Computed values

At the optB86b-vdW level, Ba3P3O10Cl (Pca21) shows an energy of formation of -2.85 eV/atom.

At the r²SCAN level, Cr3Si-type triniobium aluminide shows an energy of formation of -0.22 eV/atom. In the lab, it shows a formation enthalpy of -77 kJ/mol (powder, 298 K, Knudsen effusion vapour pressure).

According to AM05, Heusler Rh2CuSn (Fm-3m) has a volume of 14.3 Å³/atom. In experiments on Rh2CuSn (Fm-3m), the volume is 14.51 Å³/atom (diffraction).

According to vdW-DF3-opt2, zinc-blende ZnSe (F-43m) has an energy of formation of -0.68 eV/atom. In the lab, ZnSe (F-43m) shows a formation enthalpy of -163 kJ/mol (298 K).

According to revPBE+D3, B2 TiFe has a spin moment of Ti of 0.00 μB and a spin moment of Fe of 0.00 μB.

At the HSEsol level, zinc-blende silicon carbide shows an energy of formation of -0.31 eV/atom. In experiments on it, the formation enthalpy is -65.3 kJ/mol (cubic, beta, 298.15 K).

According to SCAN, D022 VAl3 (I4/mmm) has a lattice constant a of 3.746 Å and a lattice constant c of 8.241 Å. Measurements on it find a = 3.78, c = 8.322 Å (tetragonal).

At the revPBE+D3 level, CsVO3 (cesium metavanadate) (Pbcm) shows a lattice constant a of 5.573 Å, a lattice constant b of 12.349 Å and a lattice constant c of 5.838 Å. Experiment gives CsVO3 (Pbcm) a = 5.393, b = 12.249, c = 5.786 Å (diffraction, on the paper's own axes).

According to an optimally tuned hybrid with spin-orbit coupling, LuCd4O(BO3)3 (Cm) (on the r2SCAN structure) has a computed band gap of 4.67 eV.

At the r²SCAN level, Ba2YCu4O8 (Cmmm) shows a lattice constant a of 3.854 Å, a lattice constant b of 27.102 Å and a lattice constant c of 3.857 Å. In experiments on it, a = 3.869, b = 27.201, c = 3.839 Å (diffraction, on the paper's own axes).

According to PBE+D3, PtPb (P63/mmc) has a lattice constant a of 4.313 Å and a lattice constant c of 5.508 Å. When PtPb (P63/mmc) is measured, a = 4.258, c = 5.467 Å (anti-NiAs type, 298 K).

According to GGA-PBE, Cr2N (dichromium nitride) (P-31m) has a computed band gap of 0.00 eV. Experimentally, it has a band gap of 0 eV (metallic, no gap).

According to vdW-DF-cx, beta-silver molybdate has an energy of formation of -1.17 eV/atom. Experiment gives it a formation enthalpy of -840.6 kJ/mol (298.15 K).

At the revPBE level, B2 ZrRu (Pm-3m) shows a net moment of 0.00 μB/atom.

According to LDA, Reuss's bound, as under hydrostatic pressure, PdCrO2 (R-3m) has a bulk modulus of 167 GPa.

According to r²SCAN-L, rock-salt AgBr (Fm-3m) has a computed least direct gap of 2.86 eV. Experimentally, AgBr (phase not stated) has a smallest direct gap of 4.44 eV (4.2 K, exciton peak plus binding energy, optical absorption).